Calculated properties

cubic Ti3InN4 (space group Pm-3m); DFT (PBEsol); K0: 259 GPa
Bi2SbS3 (space group P3m1); DFT-LDA; K0: 49 GPa
trigonal ordered In0.75Ga0.25S (space group P3m1), at the lattice parameters of In3GaSe4; PET-OMat-S+D3(BJ) (machine-learned potential); K0: 7 GPa
orthorhombic Nb4Cr4CN3 (space group Amm2); SevenNet-0 (machine-learned potential); K0: 275 GPa
tetragonal ordered Hf0.5Ti0.5N (space group P4/mmm); rev-vdW-DF2; K0: 274 GPa
NaTl-type LiCd; PET-MAD-S 1.6 (machine-learned potential); K0: 41 GPa
orthorhombic Te (tellurium) (space group Pmma); SevenNet-0 (machine-learned potential) (remark: doubtful: it relaxed to a cell whose proportions differ from the given one's by over 8%); K0: 49 GPa; vs expt.: Te (P3121): bulk modulus 23 GPa (measurement temperature between 1 and 300 K)
orthorhombic Ag3CuPd2Sn2 (space group Amm2); PET-OMat-S (machine-learned potential); K0: 101 GPa
orthorhombic AuIn4 (space group Ccce); MACE-MPA-0 (machine-learned potential); K0: 42 GPa
L12 Pt3Zn (space group Pm-3m), on the lattice of Pt3Ag; PET-OMAD-S (machine-learned potential); K0: 179 GPa
spinel cadmium stannate; MACE-MPA-0 (machine-learned potential); K0: 113 GPa
tetragonal Zr2TiSiO8 (space group I-4m2); rigid-ion Morse (force field); K0: 231 GPa
YIn2N3 (space group P-3m1); PET-MAD-S 1.6 (machine-learned potential); K0: 167 GPa
tetragonal K3Ta2NbO9 (space group P4/mmm); DFT (PBEsol); K0: 199 GPa
Sn2SbI (space group P-6m2); PET-OMAD-S (machine-learned potential); K0: 34 GPa
trigonal Ga2AlPAs2 (space group P3m1); PET-OMat-S (machine-learned potential); K0: 66 GPa
rhombohedral Sb2S3 (antimony trisulfide) (space group R-3m); DFT-LDA; K0: 50 GPa; vs expt.: Sb2S3 (Pnma): bulk modulus 26.9 GPa (pressure-volume equation of state)
trigonal ordered HgS0.5Se0.5 (space group P3m1); MACE-MPA-0 (machine-learned potential); K0: 43 GPa
cubic Mn4N (tetramanganese nitride) (space group Pm-3m); SevenNet-l3i5 (machine-learned potential); K0: 177 GPa
rhombohedral SnBeSe2 (space group R-3m); DFT (PBE) (remark: doubtful); K0: 69 GPa
FeBi2SnO6 (space group R3); SevenNet-0 (machine-learned potential); K0: 83 GPa
Cd2ZnS3 (space group P3m1); Stillinger-Weber (force field); K0: 74 GPa
SnSi4C5 (space group P3m1); DFT (PBEsol); K0: 198 GPa
hexagonal Ir2GaSb (space group P-6m2); DFT (PBE); K0: 165 GPa
cubic BaLi4La (space group F-43m); PET-MAD-S 1.6 (machine-learned potential); K0: 14 GPa
Al5NP3As (space group Cm); PET-OMat-S (machine-learned potential); K0: 86 GPa
monoclinic Zn2HfSnO6 (space group P21/c); MACE-MPA-0 (machine-learned potential); K0: 177 GPa
monoclinic AlSbP2Br2 (space group P2/m); PET-MAD-S 1.6 (machine-learned potential); K0: 42 GPa
orthorhombic MgFeCr4O8 (space group Imm2); SevenNet-0 (machine-learned potential) (remark: doubtful); K0: 154 GPa
Ru2Au2CdGe (space group P-6m2); MACE-MPA-0 (machine-learned potential); K0: 156 GPa
tetragonal LaMnMg2 (space group P4/mmm); MACE-MPA-0 (machine-learned potential); K0: 32 GPa
omega-hafnium; DFT-LDA; K0: 124 GPa; vs expt.: Hf (hcp (alpha), P63/mmc): bulk modulus 116.7 GPa (300 K, high-pressure XRD)